DFT results

Hf$_3$ZrO$_8$ (No. 2)
functional: DFT-r2SCAN
volume: 11.6 Å³ per atom

Sr3CaSe4 (Cmmm)
functional: r2SCAN+rVV10
volume: 29.2 Å³ per atom

zinc perrhenate (ZnRe$_2$O$_8$) (No. 164)
functional: r2SCAN+rVV10
volume: 15.4 Å³ per atom

CaCTeO$_5$ (No. 61)
functional: DFT-r2SCAN
volume: 12.8 Å³ per atom
measured: volume 12.92 Å³/atom (diffraction)

Ag$_2$ZnGeTe$_4$ (No. 82)
functional: r2SCAN+rVV10
volume: 30.0 Å³ per atom

inverse spinel magnesium orthotitanate (No. 74)
functional: DFT-r2SCAN
volume: 10.7 Å³ per atom

Zr$_3$Ni$_4$Sb$_4$ (No. 121)
functional: DFT-r2SCAN
volume: 20.1 Å³ per atom

MgCd$_2$ZnSe$_4$ (No. 82)
functional: r2SCAN+rVV10
volume: 26.2 Å³ per atom

EuCuSb (No. 194)
functional: DFT-r2SCAN
volume: 24.6 Å³ per atom

CuRuF6 (P-1)
functional: DFT-r2SCAN
volume: 12.4 Å³ per atom

orthopyroxene zinc metasilicate
functional: DFT-r2SCAN
volume: 11.1 Å³ per atom
measured: volume 10.91 Å³/atom (diffraction)

CrP$_2$O$_8$ (No. 15)
functional: DFT-r2SCAN
volume: 12.8 Å³ per atom

iron tetraphosphide (FeP$_4$) (No. 20)
functional: DFT-r2SCAN
volume: 14.1 Å³ per atom
measured: volume 14.13 Å³/atom (diffraction)

BaLaCuO$_2$(BO$_3$) (No. 100)
functional: DFT-r2SCAN
volume: 13.0 Å³ per atom
measured: volume 12.96 Å³/atom (diffraction)

GeV$_2$O$_4$F$_2$ (No. 62)
functional: r2SCAN+U
volume: 11.5 Å³ per atom
measured: volume 11.33 Å³/atom (diffraction)

Li$_7$NbO$_6$ (No. 146)
functional: DFT-r2SCAN
volume: 9.1 Å³ per atom

YAl$_2$N$_3$ (No. 36)
functional: DFT-r2SCAN
volume: 12.4 Å³ per atom

AgCuHgSnSe$_4$ (No. 82)
functional: r2SCAN+rVV10
volume: 25.9 Å³ per atom

YWN3 (Ama2)
functional: DFT-r2SCAN
volume: 14.8 Å³ per atom

AgZnPS$_4$ (No. 33)
functional: DFT-r2SCAN
volume: 20.9 Å³ per atom
measured: volume 20.59 Å³/atom (diffraction)

Ag$_5$In$_2$F$_{12}$ (No. 12)
functional: DFT-r2SCAN
volume: 15.3 Å³ per atom

CoSb$_2$O$_3$Br$_2$ (No. 2)
functional: r2SCAN+U+rVV10
volume: 20.3 Å³ per atom

Eu$_2$Mg$_3$H$_{10}$ (No. 12)
functional: DFT-r2SCAN
volume: 11.0 Å³ per atom

MgCdZn$_2$S$_4$ (No. 121)
functional: DFT-r2SCAN
volume: 21.7 Å³ per atom

CaMn$_2$F$_6$ (No. 136)
functional: r2SCAN+U
volume: 14.0 Å³ per atom

Sr$_3$LaMnCrO$_8$ (No. 38)
functional: r2SCAN+U
volume: 13.1 Å³ per atom

BeGaAlSe4 (I-4)
functional: DFT-r2SCAN
volume: 22.5 Å³ per atom

SrCaAs$_2$ (No. 189)
functional: r2SCAN+rVV10
volume: 28.3 Å³ per atom

Yb$_4$Mg$_4$Fe$_3$H$_{22}$ (No. 215)
functional: DFT-r2SCAN
volume: 8.6 Å³ per atom

double perovskite Sr$_2$TmRuO$_6$
functional: DFT-r2SCAN
volume: 13.4 Å³ per atom

CsMo3S3 (P63/m)
functional: DFT-r2SCAN
volume: 24.3 Å³ per atom

K$_2$NaInP$_2$ (No. 72)
functional: r2SCAN+rVV10
volume: 26.9 Å³ per atom
measured: volume 27.34 Å³/atom (diffraction)